DFT results

CuPt-ordered GaAlAs2 [R3m] by GFN1-xTB (tight binding) => lowest ω_opt(Γ) (< 0 if imaginary) 44.17 cm-1
2H-niobium disulphide, at 2 GPa by PBE+D3(BJ) => lowest ω_opt(Γ) (< 0 if imaginary) 22.21 cm-1
CuMn2AsSe4 [Cm] by MACE-MPA-0+D3(BJ) (machine-learned potential) => lowest ω_opt(Γ) (< 0 if imaginary) 18.81 cm-1
hafnium titanate [I-4m2], -0.8% biaxial strain in the (001) plane by DFT-PBEsol (remark: doubtful) => lowest ω_opt(Γ) (< 0 if imaginary) -84.01 cm-1
trigonal elemental selenium, +3% biaxial strain in the (0001) plane, other dimensions held by rVV10 => lowest ω_opt(Γ) (< 0 if imaginary) 102.0 cm-1
hafnium mononitride [P63/mmc], +2.4% uniaxial strain along [0001] by DFT (r2SCAN) => lowest ω_opt(Γ) (< 0 if imaginary) 120.8 cm-1
beryllium silicon nitride [P-6m2] by DFT (LDA) (remark: doubtful) => lowest ω_opt(Γ) (< 0 if imaginary) -477.1 cm-1
CuPt-ordered InGaP2 [R3m], +1.5% uniaxial strain along [0001] by GFN1-xTB (tight binding) => lowest ω_opt(Γ) (< 0 if imaginary) 55.91 cm-1
Ru3Nb3CN5 [P4mm] by PET-OMat-S (machine-learned potential) => lowest ω_opt(Γ) (< 0 if imaginary) -206.9 cm-1
SrZnSi3 [I4mm] by PET-MAD-S 1.6 (machine-learned potential) => lowest ω_opt(Γ) (< 0 if imaginary) 96.45 cm-1
SiGe [P-6m2], +1.6% uniaxial strain along [11-20], other dimensions held by DFT-PBE => lowest ω_opt(Γ) (< 0 if imaginary) 48.03 cm-1
fluorite-type LuH2 [Fm-3m], +1% biaxial strain in the (111) plane, other dimensions held by DFT-PBEsol => lowest ω_opt(Γ) (< 0 if imaginary) 966.5 cm-1
Ag3Bi [Pmm2] by DFT-PBEsol => lowest ω_opt(Γ) (< 0 if imaginary) 60.24 cm-1
Na3Hg [Fm-3m], at 6 GPa by DFT-PBEsol => lowest ω_opt(Γ) (< 0 if imaginary) 107.9 cm-1
wurtzite aluminium arsenide [P63mc], -2.4% uniaxial strain along [11-20] by DFT-PBEsol => lowest ω_opt(Γ) (< 0 if imaginary) 65.28 cm-1, mean clamped-ion dielectric constant 9.512; vs experimental value: unstrained AlAs (zincblende, F-43m): electronic permittivity = 8.16
Ta2NbPN2 [Pm] by MACE-MPA-0 (machine-learned potential) => lowest ω_opt(Γ) (< 0 if imaginary) 72.04 cm-1
indium orthovanadate [I41/a], on the lattice of YVO4 by DFT-PBEsol => lowest ω_opt(Γ) (< 0 if imaginary) 105.0 cm-1, mean clamped-ion dielectric constant 6.018, polarization-averaged long-wavelength refractive index 2.453
Hg2Cd [I4/mmm], on the lattice of Hf2Cd by DFT-PBE => lowest ω_opt(Γ) (< 0 if imaginary) 29.66 cm-1
HfSi2GeO8 [P-1] by DFT-PBEsol => lowest ω_opt(Γ) (< 0 if imaginary) 27.98 cm-1, mean clamped-ion dielectric constant 4.191, polarization-averaged long-wavelength refractive index 2.047
AgTa2Sb3 [P-4m2] by DFT-PBEsol => lowest ω_opt(Γ) (< 0 if imaginary) 85.83 cm-1
SiGe5Sb8 [Pm] by PET-MAD-S 1.6 (machine-learned potential) => lowest ω_opt(Γ) (< 0 if imaginary) -39.02 cm-1
In2Ga2Se3Te [Cm] by PET-OMAD-S+D3(BJ) (machine-learned potential) => lowest ω_opt(Γ) (< 0 if imaginary) 41.06 cm-1
Rb2PdF6 [Fm-3m] by DFT-PBEsol => lowest ω_opt(Γ) (< 0 if imaginary) 56.44 cm-1
4H-copper by DFT-PBEsol => lowest ω_opt(Γ) (< 0 if imaginary) 78.94 cm-1
Hf3S5Se, 2D sheet, +1.5% biaxial strain in its plane by rev-vdW-DF2 => lowest ω_opt(Γ) (< 0 if imaginary) 49.20 cm-1
CdMgSSe [P3m1] by PET-OMat-S+D3(BJ) (machine-learned potential) => lowest ω_opt(Γ) (< 0 if imaginary) 46.51 cm-1
Cu3HgC [Pm-3m], +1.2% biaxial strain in the (001) plane by MACE-MPA-0 (machine-learned potential) => lowest ω_opt(Γ) (< 0 if imaginary) 78.74 cm-1
Li3BaGaTe4 [P-43m] by PET-OMAD-S (machine-learned potential) => lowest ω_opt(Γ) (< 0 if imaginary) 41.56 cm-1
Ta5MoC6 [C2/m] by SevenNet-0 (machine-learned potential) => lowest ω_opt(Γ) (< 0 if imaginary) 47.05 cm-1
gallium(II) selenide, 2D sheet by DFT-PBEsol => lowest ω_opt(Γ) (< 0 if imaginary) 53.54 cm-1
potassium trifluorozincate fluoroperovskite, -0.8% uniaxial strain along [001] by DFT-PBE => lowest ω_opt(Γ) (< 0 if imaginary) 114.8 cm-1, mean clamped-ion dielectric constant 2.376, polarization-averaged long-wavelength refractive index 1.541, signed birefringence (n_ε − n_ω) 0.000; vs experimental value: unstrained KZnF3 (Pm-3m): electronic permittivity = 2.17 (single crystal, infrared reflectivity at room temperature), refractive index = 1.53 (at 589 nm)
Ge7C [P3m1] by PET-OMat-S (machine-learned potential) => lowest ω_opt(Γ) (< 0 if imaginary) 50.20 cm-1